Calculated properties

Calculations on Zr5Os3C [No. 129] with r2SCAN yield a volume of 17.2 Å³ per atom.
Calculations on KAlO2 [P41212] with r2SCAN yield a density of 2.79 g/cm³ and a cohesive energy of 5.33 eV/atom.
Calculations on YSiTe3 [No. 148] with r2SCAN with spin-orbit coupling yield a split-off energy of the valence edge in r2SCAN of 0.782 eV, a spin splitting at the valence edge in r2SCAN of 0.000 meV, a Rashba coefficient of the valence edge in r2SCAN of 0.00 eV Å, a spin splitting at the conduction edge in r2SCAN of 0.000 meV and a Rashba coefficient of the conduction edge in r2SCAN of 0.00 eV Å.
With r2SCAN+rVV10, we obtain for KFe2P2 [I4/mmm] a density of 3.70 g/cm³, an energy above competing phases of -24 meV/atom, a cohesive energy of 4.04 eV/atom and a states at Fermi level of 0.45 per eV per atom.
With r2SCAN, we obtain for SrCO3 [No. 11] a bulk modulus of 63 GPa. When SrCO3 (Pnma) is measured, the bulk modulus is 62 GPa (powder, high-pressure X-ray diffraction).
With r2SCAN+rVV10, we obtain for RbYTe2 [No. 194] a density of 4.85 g/cm³, an energy above competing phases of -137 meV/atom and a cohesive energy of 4.20 eV/atom.
Calculations on delafossite AgCrO2 [R-3m] with r2SCAN+U yield a calculated band gap of 2.05 eV. In experiments on it, the band gap is 1.68 eV.
With r2SCAN+rVV10, we obtain for KAc2CuSe4 [No. 63] a magnetic moment of 0.00 μB per atom.
Calculations on NaY2InTe4 [C2/m] with HSEsol yield a volume of 31.9 Å³ per atom.
Calculations on ThOSe [No. 129] with r2SCAN yield a density of 9.42 g/cm³, an energy above competing phases of -117 meV/atom and a cohesive energy of 6.99 eV/atom. In the lab, ThOSe (P4/nmm) shows a density of 9.49 g/cm³ (PbFCl type, X-ray density, X-ray diffraction).
With r2SCAN, we obtain for MnBe5 [No. 164] a shear modulus of 137 GPa and a Young's modulus of 296 GPa.
Calculations on GdBiSc2O6 [No. 31] with r2SCAN yield a mean linear thermal expansion at 300 K in the full quasi-harmonic approximation by r2SCAN of 7.8 10⁻⁶/K and a share of the positive part of the expansion at 300 K that modes with a negative Grüneisen parameter cancel, by r2SCAN of 0.0 %.
Calculations on Ba(OH)2·H2O [No. 6] with PBEsol, quasi-harmonic to first order yield a mean linear thermal expansion at 300 K by PBEsol of 22.7 10⁻⁶/K, a mean Grüneisen parameter at 300 K by PBEsol of 1.03 and a thermal pressure coefficient at 300 K by PBEsol of 2.23 MPa/K.
With r2SCANh, we obtain for PbF2 [No. 139] a formation energy of -2.34 eV per atom. In experiments on PbF2 (phase not stated), the formation enthalpy is -158.5 kcal/mol, or -2.291 eV/atom (single crystal, 298 K).
With PBE, we obtain for Ca2NiZn6 [No. 166] a formation energy of -0.25 eV per atom.
Calculations on Na2LaVO5 [I4/mcm] with the learned potential PET-OMATPES, at its own relaxed structure and not DFT's yield a volume in a learned potential, at its own relaxed structure of 12.86 Å³ per atom, a formation energy in a learned potential, at its own relaxed structures of -2.661 eV per atom and an energy above rivals in a learned potential, at its own relaxed structures of 123 meV per atom.
With r2SCAN, we obtain for YMn2Al3 [No. 65] a largest atomic moment of 3.33 μB, a magnetisation of 0.00 T, a size of the spin polarisation at Fermi level of 0.0 % and a lead of parallel spins over the best other order of -73 meV per magnetic atom.
With r2SCAN, we obtain for LiMnNiGe [No. 216] a largest atomic moment of 3.74 μB, a magnetisation of 0.95 T, a size of the spin polarisation at Fermi level of 98 % and a lead of parallel spins over the best other order of 197.1 meV per magnetic atom.
With r2SCAN, we obtain for KP4N7 [No. 62] a formation energy of -0.65 eV per atom.
Calculations on Rb3Mo2HBr8 [Cm] with r2SCAN+U+rVV10 yield a density of 4.19 g/cm³ and an energy above competing phases of 36 meV/atom.
With r2SCAN, we obtain for PdF2 [No. 162] a formation energy of -1.39 eV per atom. Experimentally, PdF2 (P42/mnm) has a formation enthalpy of -495 kJ/mol (at 298 K, by solution calorimetry).
With r2SCAN, we obtain for CsPdBr3 [No. 221] a shear modulus of 21 GPa and a Young's modulus of 53 GPa.
With r2SCAN, we obtain for W2CrReB4 [No. 25] a calculated band gap of 0.00 eV.
With r2SCAN, we obtain for BaGdLuO4 [No. 63] a volume of 16.1 Å³ per atom.